Simulation summary

Compound & Space group & Case & Method & Remark & Result & experimental value \\
\hline
cubic NaTl$_{2}$SbTe$_{3}$ & P2$_{1}$3, No. 198 & - & r²SCAN+rVV10 & - & shear modulus of elasticity 9 GPa; Young's modulus 23 GPa & - \\
tetragonal LiIO$_{4}$ & I-4, No. 82 & - & a learned potential, on a structure that the potential relaxed and DFT didn't & - & equilibrium volume V$_{0}$ from ML force field relaxation only (no DFT relaxation) 18.21 Å3/atom; E$_{f}$ (MLIP energy and geometry, not DFT-relaxed) -0.712 eV/atom; MLIP energy above competing phases (MLIP-relaxed structure, no DFT relaxation) 184 meV per atom & LiIO4 (P21/c): volume 14.40 Å³/atom (diffraction) \\
NaCu6Ta8O24 & Pm-3 & - & r2SCAN & - & D$_{calc}$ 8.51 g cm⁻³; formation energy with respect to competing phases 48 meV per atom; cohesive energy 6.41 eV/atom; N(E$_{F}$) 0.30 per eV per atom & - \\
KBa4Sr3Ir4Ta4O24 & P-43m & - & r2SCAN & - & cell volume per atom 13.0 Å3/atom & - \\
trigonal TlTiSbO$_{6}$ & P312, No. 149 & - & r²SCAN+rVV10 & - & cell volume per atom 12.1 Å3/atom & - \\
EuF2 & Fm-3m & (111) surface & r2SCAN & - & ΔE$_{ads}$(CO) with the XC functional of this run -0.41 eV; CO bond length after adsorption 1.143 Å & - \\
rhombohedral AuRhS$_{2}$(10-17) surface & R3m, No. 160 & - & r²SCAN+rVV10 & perhaps lowered by a distortion & surface energy σ 0.60 J m⁻² & - \\
monoclinic RhIr$_{3}$GaGe$_{3}$ & Pm, No. 6 & - & PBEsol & - & magnetic moment 0.00 Bohr magnetons per atom & - \\
hexagonal TiB & P6$_{3}$/mmc, No. 194 & - & r2SCAN & - & E$_{form}$ -0.80 eV/atom & TiB (orthorhombic, Pnma): formation enthalpy -160.2 kJ/mol, or -0.8302 eV/atom (298 K) \\
monoclinic Zn$_{2}$InGaAs$_{2}$Te$_{2}$ & Pm, No. 6 & - & r²SCAN+rVV10 & - & magnetic moment 0.00 Bohr magnetons per atom & - \\
monoclinic La$_{3}$BiO$_{2}$S$_{4}$ & P2$_{1}$/m, No. 11 & - & r²SCAN+rVV10 & - & cell volume per atom 23.8 Å3/atom & - \\
Ag20Ge10OS20 & P-1 & (100) surface & r2SCAN & may be polar & surface energy σ 0.46 J m⁻² & - \\
monoclinic Sb$_{2}$Se$_{3}$ & C2/m, No. 12 & - & HSE06+D3 & - & cell volume per atom 25.8 Å3/atom & Sb2Se3 (Pnma): volume 26.92 Å³/atom (diffraction) \\
anatase-type ZrO$_{2}$ & - & - & r²SCAN0 & - & computed minimum vertical gap between the valence and conduction bands 7.00 eV; D$_{calc}$ 4.82 g cm⁻³; formation energy with respect to competing phases 48 meV per atom & ZrO2 (monoclinic, P21/c): smallest direct gap 5.3 eV (electron energy loss spectroscopy), density 5.65 g/cm³ \\
orthorhombic TcIrAl$_{3}$ & Cmcm, No. 63 & - & r2SCAN & - & magnetic moment 0.00 Bohr magnetons per atom & - \\
zinc blende BeS & F-43m, No. 216 & P substitutional on S & the study of a defect (r²SCAN, against HSE06's band edges, with one trapped carrier's self-interaction removed) & - & E$_{form}$ (mid-gap Fermi level, growth conditions favoring the defect) 1.02 eV & - \\
orthorhombic Ba$_{3}$Mg$_{4}$Ge$_{4}$ & Immm, No. 71 & - & r²SCANh & - & computed energy gap 0.10 eV & - \\
tetragonal ZrGeSb & P4/nmm, No. 129 & - & r2SCAN & - & computed energy gap 0.00 eV & - \\
rhombohedral KGdO$_{2}$ & R-3m, No. 166 & - & HSE06 & - & magnetic moment 0.00 Bohr magnetons per atom & - \\
Ba2Ga & Pnma & (112) surface & r²SCAN+rVV10 & - & surface energy σ 0.56 J m⁻² & - \\
monoclinic Ga$_{7}$TcSi$_{8}$O$_{28}$ & P2, No. 3 & - & r2SCAN & - & E$_{form}$ -2.47 eV/atom & - \\
rhombohedral NdInO$_{3}$ & R3c, No. 161 & - & r2SCAN & - & bulk modulus B$_{0}$ 135 GPa & - \\
Ge2Ru3O10 & Cmmm & - & r2SCAN & - & magnetic moment 0.00 Bohr magnetons per atom & - \\
tetragonal CoNiBeSi & P4/nmm, No. 129 & - & r2SCAN & - & computed energy gap 0.00 eV & - \\
rhombohedral Zn$_{2}$TiO$_{4}$(21-31) surface & R-3, No. 148 & against: CdTe & r²SCAN+rVV10 & - & VBM depth below vacuum (semi-local functional) 7.43 eV; electron affinity E$_{ea}$ calculated with a semilocal XC functional 3.65 eV & - \\
rhombohedral CsHf$_{4}$N$_{5}$ & R-3m, No. 166 & - & r²SCAN+rVV10 & - & E$_{form}$ -1.71 eV/atom & - \\
monoclinic Cu$_{2}$V$_{2}$O$_{7}$ & C2, No. 5 & - & r²SCAN+U+rVV10 & - & bulk modulus B$_{0}$ 36 GPa & Cu2V2O7 (C2/c): bulk modulus 53.9 GPa (single crystal, single-crystal X-ray diffraction in helium) \\
CsLaTe2 & R-3m & - & r²SCAN+rVV10 & - & bulk modulus B$_{0}$ 28 GPa & - \\
triclinic AgBi$_{8}$Sc$_{7}$(BO$_{3}$)$_{16}$ & P1, No. 1 & - & r²SCANh & - & computed energy gap 1.46 eV & - \\
cubic Mg$_{6}$SbAsN$_{2}$ & Fm-3m, No. 225 & - & HSE06 with spin-orbit coupling where it matters, at 300 K & - & hole density-of-states effective mass (HSE06) 0.65 mₑ & - \\
orthorhombic Ta$_{7}$Sb$_{2}$Se & Pmm2, No. 25 & - & r2SCAN & - & cell volume per atom 19.4 Å3/atom & - \\
orthorhombic MnRhGe(112) surface & Pnma, No. 62 & - & r2SCAN & - & WF 4.59 eV & - \\